Compound & Space group & Case & Functional & Remark & Result & measured \\
\hline
KCaBiI6 & P312, No. 149 & biaxially strained by +1.6% in the (0001) plane & PBEsol & without LO-TO splitting & highest optical phonon frequency at Γ 175 1/cm & - \\
TlPSSe2 & Immm, No. 71 & - & HSE06 & without LO-TO splitting & highest optical phonon frequency at Γ 535 1/cm & - \\
CMn2 & P-3m1, No. 164 & - & PBEsol & - & net magnetization 1.15 Bohr magnetons per atom & - \\
C2CuN2S2 & P21/c & - & r2SCAN+D3(BJ) & - & mass density 2.446 g/cm³; average nearest-neighbor distance 1.398 angstrom; cell parameter a 5.361 angstrom; b-axis lattice constant 3.822 angstrom; c-axis length 11.92 angstrom; β (conventional cell) 92.72 ° & C2CuN2S2 (P-1): density 2.356 g/cm³ \\
ordered Si0.5Ge0.5 & P3m1, No. 156 & at a pressure of 3 GPa & B3LYP & - & computed direct gap E_g,dir 1.863 eV & - \\
hafnon (hafnium silicate) & - & biaxially strained by +1% in the (001) plane & MACE-MPA-0+D3(BJ) (machine-learned potential) & - & volume 11.0 A^3/atom & unstrained HfSiO4 (I41/amd): volume 10.73 Å³/atom (diffraction) \\
Sc4RhIn & P4/mmm, No. 123 & in the Hf4RhIn lattice & r2SCAN & - & average nearest-neighbor distance 2.910 angstrom; average first-shell bond length around the Sc site 3.121 angstrom & - \\
BiSb3S6 & Cm, No. 8 & at a pressure of 0.5 GPa & optB86b-vdW & - & computed direct gap E_g,dir 0.516 eV & - \\